DFT results

hexagonal Laves phase Fe2Hf, under 10 GPa pressure; DFT-PBE; a-axis length: 4.842 Å; unit-cell edge length c: 7.889 Å; D_calc: 12.04 g cm⁻³; average nearest-neighbor distance: 2.546 Å; shortest bond length from Fe to its first coordination sphere: 2.399 Å; longest center-to-vertex distance in the Fe coordination polyhedron: 2.442 Å; vs lab value: Fe2Hf (MgZn2 type (C14), P63/mmc) at ambient pressure: a = 4.978, c = 8.137 Å
MoNTa (space group P4/nmm); DFT-PBEsol; a-axis length: 3.068 Å; unit-cell edge length c: 7.753 Å; D_calc: 13.24 g cm⁻³; average nearest-neighbor distance: 2.168 Å; vs lab value: a = 3.081, c = 7.8 Å (diffraction)
Al2GaInN4 (space group Pm); DFT (r2SCAN); a-axis length: 5.242 Å; b lattice parameter: 3.214 Å; unit-cell edge length c: 11.22 Å; D_calc: 5.173 g cm⁻³; average nearest-neighbor distance: 1.920 Å; lattice angle β of the conventional cell: 90.05 deg
ordered Sn0.5Ge0.5Se (space group Pmc2_1); rev-vdW-DF2; a-axis length: 4.032 Å; b lattice parameter: 4.447 Å; unit-cell edge length c: 11.34 Å; D_calc: 5.706 g cm⁻³; average nearest-neighbor distance: 2.636 Å; shortest bond length from Sn to its first coordination sphere: 2.803 Å